Calculated properties

| formula | space group | functional | average volume per atom [Å3/atom] | experimental value |
|---|---|---|---|---|
| monoclinic Na2CuZnF6 | P2_1/c, No. 14 | r²SCAN | 11.6 | - |
| monoclinic K3PmDy2S6 | C2/m, No. 12 | r²SCAN+rVV10 | 25.9 | - |
| KZnSb | P-6m2 | r²SCAN+rVV10 | 30.8 | KZnSb (P63/mmc): volume = 31.24 Å³/atom (diffraction) |
| triclinic (H3S)(BF4) | P-1, No. 2 | r²SCAN+rVV10 | 10.7 | - |
| rhombohedral Rb4PaPu3S8 | R-3m, No. 166 | r²SCAN+rVV10 | 28.5 | - |
| monoclinic TcCl3 | C2/m, No. 12 | r²SCAN+rVV10 | 21.3 | volume = 21.35 Å³/atom (100 K, diffraction) |
| C8H9CoNO6 | P-1 | r²SCAN+rVV10 | 9.1 | - |
| LiLaZr2N4 | Cmcm | r²SCAN | 12.6 | - |